revPBE+D3(BJ) gives Ga2PAs in Cm a volume of 21.3 Å³/atom. PBEsol predicts that anatase-type tin dioxide in I4_1/amd has a volume of 13.8 Å³/atom. When SnO2 (P42/mnm) is measured, the volume is 11.91 Å³/atom (diffraction). r2SCAN gives Hf2TiSnC2O2 in Pm (SL with (m, n) = (2, 2)) a volume of 13.4 Å³/atom. PBEsol gives Mo2TiVSi4 in Pmm2 a volume of 14.1 Å³/atom. PBEsol predicts that ordered Sn0.5Ge0.5O2 in Cmmm (SL with (m, n) = (1, 1)) has a volume of 10.8 Å³/atom. PBE predicts that TaNbN2 in Imm2 (1 + 1 superlattice) has a volume of 10.9 Å³/atom. PET-OMAD-S (machine-learned potential) gives TaNbTiCN2 in P1 (2 + 2 superlattice) a volume of 11.1 Å³/atom. PBE+D3(BJ) predicts that TaWSe2S2 in P-6m2 (SL with (m, n) = (2, 2)) has a volume of 19.2 Å³/atom. PBE predicts that Al3Ga3Sb2As4 in Pm (1 + 1 superlattice) has a volume of 25.8 Å³/atom. EAM (force field) gives FeMo in Pm-3m (1 + 1 superlattice) a volume of 13.6 Å³/atom. PET-MAD-S 1.6 (machine-learned potential) gives ordered Hf0.5Ti0.5W0.5Mo0.5Si2 in Pmm2 (SL with (m, n) = (1, 1)) a volume of 15.4 Å³/atom. PBE gives cubic perovskite strontium zirconate a volume of 14.5 Å³/atom. In experiments on SrZrO3 (Pnma), the volume is 13.79 Å³/atom (diffraction). rigid-ion Morse (force field) gives anatase titanium dioxide a volume of 11.4 Å³/atom. Experiment gives TiO2 (I41/amd) a volume of 11.35 Å³/atom (298 K, diffraction). PBEsol gives ordered PdNiSe0.5S0.5Te in P3m1 (SL with (m, n) = (2, 2)) a volume of 17.8 Å³/atom. MACE-MPA-0 (machine-learned potential) predicts that LaYH2O4 in P-1 (SL with (m, n) = (2, 2)) has a volume of 12.5 Å³/atom. SevenNet-l3i5 (machine-learned potential) predicts that Co3Ni in Imm2 has a volume of 10.7 Å³/atom. MACE-MPA-0+D3(BJ) (machine-learned potential) gives ordered Cs0.5Rb0.5O in Pmmm (SL with (m, n) = (2, 2)) a volume of 24.8 Å³/atom. PBEsol gives BaAgAs in P63/mmc a volume of 26.7 Å³/atom. Measurements on it find a volume of 27.32 Å³/atom (diffraction). PBE gives Nb2AlC MAX phase in P6_3/mmc a volume of 14.6 Å³/atom. PET-OMAD-S (machine-learned potential) gives Au2CuPdIn3Sn in Pmm2 (SL with (m, n) = (3, 3)) a volume of 19.1 Å³/atom. LDA predicts that ordered Cd0.5Zn0.5S0.5Se0.5 in P3m1 has a volume of 23.0 Å³/atom. PET-MAD-S 1.6 (machine-learned potential) gives rock-salt cadmium sulfide a volume of 20.2 Å³/atom. Experimentally, CdS (F-43m) has a volume of 24.81 Å³/atom (diffraction). PBEsol predicts that LiAgGa2O4 in P3m1 (2 + 2 superlattice) has a volume of 12.0 Å³/atom. PET-OMAD-S (machine-learned potential) predicts that CsLu2CAs in P4mm has a volume of 31.3 Å³/atom. r2SCAN gives ordered RhSi0.5Ge0.5 in Pmc2_1 (SL with (m, n) = (3, 3)) a volume of 14.4 Å³/atom. LDA gives PbSnF2I2 in P4mm a volume of 24.3 Å³/atom. PET-MAD-S 1.6 (machine-learned potential) predicts that tungsten aluminum boride MAB phase has a volume of 11.5 Å³/atom. r2SCAN predicts that PbCdSeTe in R3m has a volume of 28.7 Å³/atom. SevenNet-l3i5 (machine-learned potential) gives FeCoNi2B4 in Pmm2 (SL with (m, n) = (1, 1)) a volume of 8.1 Å³/atom. PBE gives TaWMo2As4 in Pmm2 a volume of 16.7 Å³/atom. PET-OMat-S (machine-learned potential) gives TaNbC2 in Pmma a volume of 11.3 Å³/atom. MACE-MPA-0 (machine-learned potential) predicts that HfNbCN in R3m (2 + 2 superlattice) has a volume of 11.6 Å³/atom.